First-principles data

When a two-dimensional structure of NbW2S6 is calculated with r2SCAN meta-GGA, the N(E) within ~0.4 eV of EF is 0.297 states/eV per atom.
When a neutral vacancy on the Hf sublattice (V_{Hf}) in HfSeTe (P3m1, #156) (supercell of 27 atoms) is calculated with PBE+D3(BJ), the N(E) within ~0.4 eV of EF is 0.323 states/eV per atom.
We ran GGA-PBEsol on CsRbKCrF6 (F-43m, #216) (remark: doubtful: the cell and its end members may not have kept one structure) and found that its E_mix (ref. Cs2KCrF6 and Rb2KCrF6, both Fm-3m) is 1.353 meV per atom.
When the (110) surface plane of zinc-blende AlAs (F-43m, #216) (film 10.0 angstroms in thickness) is calculated with MS2 (remark: doubtful: it includes the strain energy of another functional's geometry), the γ_surf is 0.9 J m-2.
We ran r2SCAN meta-GGA on InS (Pnnm, #58) and found that its a-axis lattice constant is 4.697 Å, its b is 10.67 Å and its unit cell dimension c is 3.964 Å. Experimentally, it has a = 4.443, b = 10.642, c = 3.94 Å (diffraction, on the paper's own axes).
When the (100) surface plane of monoclinic As2Te3 (film 13.9 angstroms in thickness) is calculated with GGA-PBE, the mean distance to the closest neighbouring atom is 2.739 Å, the slab thickness d between the centres of the outermost atoms is 13.62 Å and the minimum atomic pair distance r_min is 2.658 Å.
When H4CoO2Cl2 (C2/m, #12) is calculated with r2SCAN meta-GGA, the maximum local spin moment is 2.664 Bohr magnetons. Experimentally, it has an ordered moment of 3.3 μB (for Co).
When a neutral Zr vacancy (site 2 of 2) in Hf2Zr2N3 (R3m) (28-atom cell, from the pure elements) is calculated with GGA-PBEsol, the formation energy is 4.0 eV.
We ran r2SCAN+D4 on Bi4Se3S3 (P2/m, #10) and found that its formation energy from the elements is -0.5 eV per atom.
We ran rev-vdW-DF2 on BAs (P63/mmc) and found that its formation energy from the elements is 0.4 eV per atom.
When the (110) surface plane of Fe3Sn (Fm-3m, #225) (film 6.3 angstroms in thickness) is calculated with RPBE, the N(E) within ~0.2 eV of EF is 0.931 states/eV per atom, the spin polarization P close to the Fermi level is -44.80 % and the maximum local spin moment is 2.508 Bohr magnetons.
We ran r2SCAN meta-GGA on NbWS2Se2 (P3m1, #156) (remark: doubtful: it includes the strain energy of another functional's geometry) and found that its formation energy from the elements is -0.9 eV per atom.
When In3Ga3As5Sb (Pm, #6) is calculated with PET-OMat-S (machine-learned potential), the volume per atom is 28 Å^3/atom.
We ran DFT-LDA on TiMo4 (I4/m, #87) and found that its N(E) within ~0.2 eV of EF is 0.619 states/eV per atom.
We ran DFT-LDA on a neutral Ba-on-Zr antisite in Ba2ZrTiO6 (P4mm) (40-atom cell, from the pure elements) (remark: doubtful) and found that its formation energy is 10.2 eV.
We ran r2SCAN meta-GGA on AlIn (P4/mmm, #123) (remark: doubtful: the cell and its end members may not have kept one structure) and found that its ΔE_mix vs. I4/mmm In and I4/mmm Al is 215.9 meV per atom.
We ran r2SCAN meta-GGA on a Pb substitutional on In (Pb_{In}) in Sc2InN3 (P-3m1, #164) (biaxially strained by +3% in the (0001) plane ({111} in cubic notation), substituted fraction 1/4) and found that its calculated largest spacing between adjacent energy levels near the Fermi level is 0.854 eV and its calculated E_gap (HOMO-LUMO) is 0.000 eV.
When a sheet of Sc2Se2Te (R3m) (2 layers) is calculated with rev-vdW-DF2, the mean distance to the closest neighbouring atom is 2.739 Å, the z_max − z_min of the atomic positions is 16.08 Å and the average interlayer spacing is 9.616 Å.
We ran PET-OMAD-S+D3(BJ) (machine-learned potential) on the (100) surface of InAlP2 (Pmn21) (6.0 Å film) and found that its γ_surf is 1.1 J m-2.
When neutral Rh on the Pt site (Rh_{Pt}) in RhCoPtAl3 (P4mm, #99) (supercell of 24 atoms) is calculated with GGA-PBE, the average outward displacement of the defect's nearest neighbors is -0.012 Å and the largest host-atom relaxation distance is 0.029 Å.
We ran DFT-LDA on a Sb substitutional on Ge (Sb_{Ge}) (site 1 of 12) in Ge6Si (P1, #1) (1 out of 24) (remark: doubtful) and found that its energy of substitution is 0.9 eV.
When neutral Hf on the Mo site (Hf_{Mo}) in HfMoCN (P3m1, #156) (36-atom host supercell, chemical potentials taken from the elemental phases) is calculated with PET-OMat-S (machine-learned potential), the formation energy is -0.4 eV.
When maslovite (PtBiTe) is calculated with GGA-PBE, the formation energy from the elements is -0.3 eV per atom.
When the (11-20) surface of InScZnO4 (R3m) (5.1 Å film) is calculated with GGA-PBEsol, the mean distance to the closest neighbouring atom is 1.959 Å, the slab thickness d between the centres of the outermost atoms is 3.513 Å and the minimum atomic pair distance r_min is 1.879 Å.